DFT results

DFT (PBEsol) predicts that orthorhombic FeB (Cmcm, No. 63) ([100], [001] shear strain component = +4.5%) has a magnetic moment of 0.56 μB per atom. When unstrained FeB (FeB type, Pnma) is measured, the saturation moment per atom is 0.56 μB (bulk magnetic measurements).
HSEsol gives tetragonal Fe₈Co₂AlSn (I4/mmm, No. 139) a magnetic moment of 2.19 μB per atom.
TPSS predicts that cubic VCo (Pm-3m, No. 221) has a magnetic moment of 0.98 μB per atom.
r2SCAN meta-GGA gives orthorhombic MnSe (Pmc2₁, No. 26) (at the lattice parameters of MnS) a magnetic moment of 0.00 μB per atom.
HISS predicts that monoclinic Pb₂CrSbO₆ (C2/m, No. 12) has a magnetic moment of 0.30 μB per atom.
optB86b-vdW predicts that orthorhombic Cs₂CoRhS₄ (Imm2, No. 44) has a magnetic moment of 0.15 μB per atom.
r²SCAN+rVV10 predicts that ZrVO4 (Pc) has a magnetic moment of 0.17 μB per atom.
AM05 predicts that tetragonal Pt₄Ni₆LiAu (I4/mmm, No. 139) (at the lattice parameters of Pt₄Pd₆LiAu) has a magnetic moment of 0.42 μB per atom.
rVV10 predicts that orthorhombic MnSiO₃ (Pmma, No. 51) (remark: not the ground state) has a magnetic moment of 1.00 μB per atom.
N12-SX gives Cu3Ni (Fm-3m) (on the lattice of Cu3Al) a magnetic moment of 0.00 μB per atom.
r²SCAN+rVV10 gives tetragonal Ti₂AuAg₃ (P4mm, No. 99) (at the lattice parameters of Sc₂AuAg₃) a magnetic moment of 0.24 μB per atom.
r²SCAN+rVV10 gives tetragonal V₂NiPd₅ (I4/mmm, No. 139) (remark: doubtful) a magnetic moment of 0.32 μB per atom.
r2SCAN meta-GGA gives monoclinic HfMnAu₄ (C2/m, No. 12) a magnetic moment of 0.74 μB per atom.
rev-vdW-DF2 predicts that monoclinic Fe₂As₂O₇ (C2/m, No. 12) has a magnetic moment of 0.73 μB per atom.
PBEsol+SOC gives rhombohedral LaBiFe₂O₆ (R32, No. 155) a magnetic moment of 0.75 μB per atom.
DFT-LDA gives cubic CoPt₃ (Pm-3m, No. 221) a magnetic moment of 0.72 μB per atom. Experiment gives CoPt3 (Pm-3m) a saturation moment per atom of 0.7 μB.